Calculated properties

DFT-r2SCAN predicts that LiBSe2O8 (P-4, tetragonal) has a mean atomic volume of 13.0 Å3/atom. As measured, Zr (Im-3m) has a volume of 23.72 Å³/atom (diffraction). DFT-r2SCAN predicts that omega-phase zirconium (without spin polarization) has a mean atomic volume of 23.1 Å3/atom. r²SCAN+U+rVV10 predicts that NiRuCl6 (R-3, rhombohedral) has a mean atomic volume of 20.1 Å3/atom. r²SCAN+U gives NiTcO3 (R-3) a mean atomic volume of 10.4 Å3/atom. DFT-r2SCAN gives Sc2Rh4IrAlB2 (P4/mbm, tetragonal) a mean atomic volume of 13.2 Å3/atom. DFT-r2SCAN gives Sr2Sc2O5 (Imma, orthorhombic) a mean atomic volume of 15.0 Å3/atom. HSE06+D3 gives PtGa2SiS6 (P42/m) a mean atomic volume of 19.6 Å3/atom. r²SCAN+rVV10 gives LaAuS (P4/nmm, tetragonal) a mean atomic volume of 23.5 Å3/atom.